Calculated properties

Li$_{2}$NiBr$_{5}$ in Cm, monoclinic, (010)-plane biaxial strain: -1.6% by PBEsol => largest spin moment on one atom 0.235 μB, energy relative to the unstrained cell 0.865 meV/atom, mean in-plane stress, positive in tension -0.306 GPa
WRu2Ni3Al4 in P4mm, +3% uniaxial strain along [110] by PET-OMat-S (machine-learned potential) => volume 13 Å³ per atom
NbSe in P-6m2, hexagonal, lattice parameters set to NbS values by SCAN => density of states within about 0.2 eV of the Fermi level 0.525 states/eV per atom, mean Fermi velocity 5.983 10⁵ m/s
Co2AlGe in Fm-3m by r2SCAN => magnetic moment 0.3 μB per atom
MnRuRhGa in R3m, rhombohedral by r2SCAN => volume 13 Å³ per atom
NiAu$_{5}$Ga$_{2}$Bi$_{2}$ in P3m1, trigonal by LDA => density of states within about 0.2 eV of the Fermi level 0.401 states/eV per atom
InCrO2 in C2/m by PBEsol => formation energy -1.6 eV per atom
Pb$_{2}$GeTe$_{3}$ in Immm, orthorhombic by r2SCAN => electron effective mass 0.13 electron masses
NbF5 in P4/n, at 6 GPa by PET-OMAD-S+D3(BJ) (machine-learned potential) => volume 11 Å³ per atom; vs experiment: NbF5 (C2/m) at ambient pressure: volume 14.72 Å³/atom (diffraction)
MgHg$_{2}$Zn$_{2}$Te$_{5}$ in F222, orthorhombic by M06-HF => calculated band gap 5.8 eV
Si$_{4}$GeSn$_{3}$ in P3m1, trigonal, (0001)-plane biaxial strain: +1.6% by r2SCAN => lattice constant a 4.233 Å, lattice constant c 13.59 Å, density 4.263 g/cm³, mean distance to the nearest neighbour 2.527 Å, shortest distance from Ge to its first shell of neighbours 2.545 Å, longest distance from Ge to its first shell of neighbours 2.678 Å
PdNiGe2 in P21/m, at 3 GPa by r2SCAN => calculated band gap 0.0 eV
Sr$_{3}$MgO$_{4}$ in Pm-3m, cubic by SevenNet-0 (machine-learned potential) => volume 16 Å³ per atom
CsRbOsCl$_{4}$Br$_{2}$ in I-4m2, tetragonal by PBEsol => magnetic moment 0.2 μB per atom
TaGeSe$_{2}$ in P6$_{3}$/mmc, hexagonal by PBEsol => lowest optical phonon at the zone centre (negative if imaginary) 15.89 cm⁻¹
PdTa2Se6 in C2/m by rev-vdW-DF2 => formation energy -0.6 eV per atom
NbSn$_{3}$S$_{2}$Se$_{6}$ in P3m1, trigonal by r2SCAN-L => density of states within about 0.4 eV of the Fermi level 0.226 states/eV per atom
Au$_{4}$Cu$_{3}$Hg in I4/mmm, tetragonal by HSE06 (remark: without LO-TO splitting) => highest zone-center phonon 184 cm⁻¹
MgIrSn$_{2}$ in Cmcm, orthorhombic, uniaxially strained by -1.5% along [001] by r2SCAN => lattice constant a 4.116 Å, lattice constant b 9.873 Å, lattice constant c 7.996 Å, density 9.279 g/cm³, mean distance to the nearest neighbour 2.747 Å, shortest distance from Ir to its first shell of neighbours 2.728 Å
Ti$_{7}$In$_{4}$ in R-3m, rhombohedral by PBEsol (remark: doubtful) => magnetic moment 0.0 μB per atom
Sn$_{9}$Si$_{7}$ in P3m1, trigonal by TM (remark: doubtful: the cell isn't fully relaxed) => volume 27 Å³ per atom
Ir$_{7}$In in Fm-3m, cubic, lattice parameters set to Pt$_{7}$In values by r2SCAN => mean distance to the nearest neighbour 2.815 Å, mean distance from the Ir site to its 12 nearest neighbours 2.815 Å
Mo$_{3}$VS$_{8}$ in P-6m2, hexagonal by LDA => magnetic moment 0.0 μB per atom
Pt2AgNiSi4 in Pm, +3% biaxial strain in the (001) plane, other dimensions held by PBEsol => density of states within about 0.2 eV of the Fermi level 0.337 states/eV per atom, energy relative to the unstrained cell 25.52 meV/atom, mean in-plane stress, positive in tension 8.679 GPa